| Crystal | Space group | Case | lab value | Method | Computed energy band gap [eV] |
|---|---|---|---|---|---|
| ordered Cd0.25Zn0.75Se0.5Te0.5 | R3m | - | - | DFT (r2SCAN) | 0.00 |
| Pt5NiSnSi2 | I-4m2 | same cell size and shape as Pt5NiGeSi2 | - | BEEF-vdW | 0.00 |
| RbCuInF6 | P312 | - | - | hybrid DFT (HSE06) | 0.00 |
| Al4N2AsSb | Pmm2 | (100) biaxial strain, ε∥ = +2%, ε⊥ = 0 | - | r2SCAN-L | 0.00 |
| Ag3Zn8 | C2/m | - | - | HISS | 0.00 |
| SmIr3B | Pm-3m | +1.5% biaxial strain in the (001) plane, other dimensions held | - | TM | 0.00 |
| CaHfN2O8 | P-3 | - | - | DFT-PBEsol | 3.68 |
| C54 TiSi2 | - | +0.75% [100]/[001] shear strain | unstrained TiSi2 (Fddd): band gap 0 eV (a metal, no gap) | SCAN | 0.00 |